Computed values

Experimentally, KI (Fm-3m) has a band gap of 6.2 eV (B1 (NaCl-type)).
Task: estimate the GW (G₀W₀@PBE) result for cubic KI in Fm-3m.
Answer: theoretical band gap 6.27 eV

In experiments on InSe (P-6m2), the band gap is 1.31 eV (4 K, near-band-edge photoluminescence peak).
Q: What does PBE+D3 give for epsilon-InSe?
A: The theoretical band gap is 0.28 eV.

Task: estimate the PBE0 result for GaAlAsBi in I212121 (+2% biaxial strain in the (001) plane) (remark: doubtful: the run may have ended in a false, metastable or unconverged electronic or spin state).
Answer: theoretical band gap 0.26 eV

Experiment gives Si3N4 (amorphous) a band gap of 5.0 eV (298 K).
Task: estimate the HSE06@PBE result for β-Si3N4 (initial structure: P63).
Answer: theoretical band gap 5.68 eV

Q: What does LDA give for tetragonal AsF5 in I4/m (-0.5% (001) biaxial strain)?
A: The theoretical band gap is 3.84 eV.

Task: estimate the GFN1-xTB (tight binding) result for monoclinic GeSi8C3 in Cm (ε_[001] = -1%, uniaxial).
Answer: theoretical band gap 0.00 eV

Experiment gives SiO2 (phase not stated) a band gap of 9.0 eV (indirect).
Q: What does HSE06@PBE give for SiO2 in Fd-3m?
A: The theoretical band gap is 7.18 eV.

Q: What does r2SCAN give for KYCuO3 in Imm2 (on the lattice of KScCuO3)?
A: The theoretical band gap is 0.00 eV.

Task: estimate the HSE06 result for Cu2InAlO4 in P2/m.
Answer: theoretical band gap 2.52 eV

Task: estimate the PBE+rVV10L result for orthorhombic HgCd2S3 in Imm2 (-1.5% (001) biaxial strain).
Answer: theoretical band gap 0.49 eV

Q: What does PBEsol give for orthorhombic AlMn2C2 in Cmmm?
A: The theoretical band gap is 0.00 eV.

Task: estimate the HSE06 result for tetragonal NbAlSr2O6 in P4/mmm (constrained to the Sr2FeNbO6 lattice).
Answer: theoretical band gap 1.75 eV

Q: What does rev-vdW-DF2 give for hexagonal VSeTe in P-6m2 (-1.2% (0001) biaxial strain)?
A: The theoretical band gap is 0.00 eV.

Task: estimate the GW (G₀W₀@PBE) result for rhombohedral BiSbS3 in R3m (remark: doubtful: differences from other cells or methods may come from unequal k-meshes, smearings or other settings).
Answer: theoretical band gap 0.65 eV

Q: What does PBE give for monoclinic ReMo3S5Se3 in Pm (+0.75% (001) biaxial strain)?
A: The theoretical band gap is 0.00 eV.

Task: estimate the WC result for K4HgCS in R3m (-1% biaxial strain in the (0001) plane).
Answer: theoretical band gap 0.26 eV

Task: estimate the HSE06 result for cubic ScNaCs2F6 in Fm-3m.
Answer: theoretical band gap 9.53 eV

Q: What does r2SCAN give for tetragonal ordered Ru2Sb0.5P0.5 in P4mm?
A: The theoretical band gap is 0.00 eV.

Q: What does HSE06 give for orthorhombic GaAlPBi in Pmm2 (remark: doubtful: the step to a band edge, which was taken from another method's bands, may not hold here)?
A: The theoretical band gap is 0.00 eV.

Task: estimate the LDA result for orthorhombic ordered In0.5Ga0.5As0.5Sb0.5 in Pmm2.
Answer: theoretical band gap 0.00 eV

In the lab, LiF (Fm-3m) shows a band gap of 13.6 eV (NaCl structure).
Q: What does PBEsol give for cubic LiF in Fm-3m?
A: The theoretical band gap is 8.98 eV.

Q: What does PBE0+D3(BJ)-ATM give for LuNaSSe in I41md (+1.5% uniaxial strain along [110])?
A: The theoretical band gap is 3.58 eV.

Task: estimate the PBEsol result for tetragonal Na2K2PBr in P4mm.
Answer: theoretical band gap 0.18 eV

Q: What does RPBE give for monoclinic Ni7PdSi8 in Cm?
A: The theoretical band gap is 0.00 eV.